r2SCAN meta-GGA gives KLi2Sb [Fm-3m] an average electron effective mass of 0.47 m₀. r²SCAN+rVV10 gives Ba3Pb5S8 [Pmm2] an average electron effective mass of 0.50 m₀. r²SCAN+D4 predicts that CuBr-IV has an average electron effective mass of 0.28 m₀. Experimentally, CuBr (F-43m) has an electron mass of 0.21 m_e (quoted handbook value). r2SCAN meta-GGA gives M'-YTaO4 [P2/c] an average electron effective mass of 1.88 m₀. r2SCAN meta-GGA predicts that AlSi3As [Cc] has an average electron effective mass of 0.34 m₀. r2SCAN meta-GGA gives TaNbO4Cl2 [Pm] an average electron effective mass of 0.73 m₀. r2SCAN meta-GGA predicts that Cs2AgPdCl5 [P4/mmm] has an average electron effective mass of 0.52 m₀. r²SCAN+rVV10, without spin-orbit coupling gives K2PdO2 [Immm] an average electron effective mass of 3.43 m₀. r²SCAN+rVV10 gives anti-CdCl2-type Cs2O an average electron effective mass of 0.38 m₀. r²SCAN+rVV10 predicts that BPS4 [I222] has an average electron effective mass of 1.04 m₀. r²SCAN+rVV10 gives cubic perovskite PbTiO3 an average electron effective mass of 0.74 m₀. r2SCAN meta-GGA predicts that SrCa(TeO3)2 [P21/c] has an average electron effective mass of 1.79 m₀.